Computed values

hybrid DFT (HSE06) gives monoclinic SrSb2 [P21/m] a V/N of 32.2 Å3/atom.
DFT (LDA) predicts that chalcopyrite ZnSiSb2 has a V/N of 26.4 Å3/atom.
DFT (PBEsol) predicts that hexagonal LiBeBi [P63mc] has a V/N of 18.0 Å3/atom.
DFT (r2SCAN) gives LiSrCuClF5 [P1] a V/N of 14.3 Å3/atom.
DFT (r2SCAN) predicts that alpha-MgH2 [P42/mnm] has a V/N of 10.0 Å3/atom. Experiment gives MgH2 (P42/mnm) a volume of 10.27 Å³/atom (diffraction).
DFT (r2SCAN) gives TiIrRhIn [I-4m2] (-1% biaxial strain in the (001) plane) a V/N of 15.4 Å3/atom.
hybrid DFT (HSE06) predicts that orthorhombic NbCoMo4 [Cmm2] (remark: doubtful: a missing or small moment may come from starting with too little spin, or none) has a V/N of 14.8 Å3/atom.
TPSS predicts that monoclinic Ag2B2Te2SSe [C2] has a V/N of 20.7 Å3/atom.
HSE12 predicts that hexagonal CaTe [P63/mmc] has a V/N of 32.8 Å3/atom. As measured, CaTe (Fm-3m) has a volume of 31.93 Å³/atom (diffraction).
MS-B86bl gives CaPbHfZrO6 [Cm] a V/N of 13.7 Å3/atom.
PET-OMAD-S (machine-learned potential) predicts that B19 MoRh [Pmma] (-1.2% uniaxial strain along [010]) has a V/N of 14.2 Å3/atom.
DFT (r2SCAN) predicts that tetragonal BaIn2Te4 [I422] has a V/N of 38.6 Å3/atom.
SevenNet-l3i5 (machine-learned potential) gives Sc3S2 [R-3m] (-1.2% uniaxial strain along [0001]) a V/N of 19.3 Å3/atom.
DFT (r2SCAN) predicts that monoclinic Na2YBiTe2Se2 [P2/m] has a V/N of 29.6 Å3/atom.
r2SCAN-L gives Ti5Mo [P4/mmm] a V/N of 16.9 Å3/atom.
r2SCAN+D4 gives HP1-SiS2 [P21/c] a V/N of 23.0 Å3/atom. Measurements on SiS2 (I-42d) find a volume of 21.34 Å³/atom (diffraction).
MACE-MPA-0 (machine-learned potential) gives rhombohedral Hf2V3Mn [R-3m] a V/N of 15.7 Å3/atom.
DFT (PBEsol) gives orthorhombic ReIr5 [Cmmm] (biaxially strained by +1.5% in the (001) plane) a V/N of 14.4 Å3/atom.
DFT (r2SCAN) predicts that orthorhombic CdPtAgAu5 [Immm] has a V/N of 17.4 Å3/atom.
DFT (PBEsol) gives In4GaPAs4 [R3m] a V/N of 26.5 Å3/atom.
WC gives hexagonal SrAgBi [P63mc] a V/N of 28.3 Å3/atom. Measurements on SrAgBi (P63/mmc) find a volume of 29.10 Å³/atom (diffraction).
HSE12s predicts that orthorhombic ordered Sn0.6Si0.4 [Imm2] ([010] axis strained uniaxially by -0.5%) has a V/N of 28.4 Å3/atom.
hybrid DFT (HSE06) gives PdSn2 [Fm-3m] a V/N of 22.7 Å3/atom. Measurements on PdSn2 (I41/acd) find a volume of 21.37 Å³/atom (diffraction).
optB88-vdW predicts that rhombohedral CsClF6 [R-3] (biaxially strained by +0.8% in the (0001) plane) has a V/N of 16.9 Å3/atom.